DFT results

According to WC, Na6CSe in #47 has a formation energy of 0.1 eV per atom.
At the MACE-MPA-0 (machine-learned potential) level, Pt2CoCu9 in #123 shows an elastic constant C44 of 90.89 GPa.
At the DFT (PBE) level, AuCuSn2 in #164 (+3.6% strain along [0001], no Poisson relaxation) shows a density of states within about 0.2 eV of the Fermi level of 0.340 states/eV per atom and a mean Fermi velocity of 11.36 10⁵ m/s.
At the DFT (PBEsol) level, TaNbN2 in P-3m1 (+1.5% shear strain between [1-100] and [0001]) shows a density of states within about 0.2 eV of the Fermi level of 0.204 states/eV per atom, an energy relative to the unstrained cell of 1.626 meV/atom and a shear stress of 3.325 GPa.
At the r2SCAN meta-GGA level, CuAl in #187 shows a lowest optical phonon at the zone centre (negative if imaginary) of 182.5 cm⁻¹.
At the r2SCAN meta-GGA level, Na8Tl6Co2O9 in P-3 shows a largest spin moment on one atom of 2.560 μB.
According to revPBE, VAlB4 in #47 (same cell size and shape as TaAlB4) has a calculated band gap of 0.0 eV.
According to HSE06@PBE, a sheet of WSeS (remark: doubtful) has an electron affinity of 3.2 eV.
According to rSCAN, LaYTi2O6 in Fm-3m has a density of states within about 0.2 eV of the Fermi level of 0.397 states/eV per atom.
According to DFT (PBEsol), MgZnSi2N4 in #7 (P = 10 GPa) has a longest distance from N to its first shell of neighbours of 1.743 Å and a change in volume of -4.599 %.
According to PET-MAD-S 1.6+D3(BJ) (machine-learned potential), Mg2ZnO3 in #12 has a volume of 9 Å³ per atom.
According to DFT (PBEsol), spinel NiCo2S4 (+1.6% strain along [110], no Poisson relaxation) has a mean distance to the nearest neighbour of 2.171 Å, a shortest distance from S to its first shell of neighbours of 2.148 Å and a longest distance from S to its first shell of neighbours of 2.230 Å.
According to DFT (PBEsol), LiPdIn2 in Fm-3m has a lowest optical phonon at the zone centre (negative if imaginary) of 123.9 cm⁻¹.
At the HSE06@PBE level, K5AuAs2 in #194 ((10-10) in-plane biaxial strain of -0.8%) shows a calculated band gap of 1.1 eV.
According to DFT-LDA, Pt4S3Se5 in #156 has a density of states within about 0.4 eV of the Fermi level of 0.225 states/eV per atom.
At the DFT (PBEsol) level, Fe5Mn in #164 (remark: doubtful) shows a net magnetic moment of 0.9 μB per atom.
According to r2SCAN meta-GGA, AgCuIn2 in #47 has a density of states within about 0.2 eV of the Fermi level of 0.293 states/eV per atom and a mean Fermi velocity of 10.77 10⁵ m/s.
At the r2SCAN meta-GGA level, Cd3InAlO6 in #160 (remark: doubtful: it includes the strain energy of another functional's geometry) shows a formation energy of -1.6 eV per atom.
At the DFT-LDA level, rock-salt InP in Fm-3m shows a density of states within about 0.2 eV of the Fermi level of 0.515 states/eV per atom, a mean Fermi velocity of 7.884 10⁵ m/s, a shear modulus (Hill average) of 39.56 GPa, a Young's modulus (Hill average) of 103.3 GPa, an energy relative to the zinc blende structure of 175.8 meV/atom and a Poisson's ratio (Hill average) of 0.306. As measured, InP (F-43m) has a shear modulus of 34 GPa, a Young's modulus of 95 GPa (polycrystal) and a Poisson's ratio of 0.36.
At the PET-MAD-S 1.6 (machine-learned potential) level, Ta2Nb2AsP3 in #5 shows a formation energy of -1.0 eV per atom.
According to r2SCAN+rVV10, TaTi3Te8 in #164 has a calculated band gap of 0.0 eV.
According to DFT (PBEsol), CrWN2 in R-3m (remark: not the ground state) has a volume of 9 Å³ per atom.
According to DFT (PBE), TiCo2Al in #123 ((001) in-plane biaxial strain of +1%) has a mean Fermi velocity of 2.719 10⁵ m/s, a largest spin moment on one atom of 0.611 μB, an energy relative to the unstrained cell of 2.306 meV/atom and a mean in-plane stress, positive in tension of 2.425 GPa. In the lab, unstrained TiCo2Al (Fm-3m) shows an ordered moment of 0.35 μB (for Co).
At the rev-vdW-DF2 level, SnReS4 in P3m1 (at 1.5 GPa) shows a net magnetic moment of 0.1 μB per atom.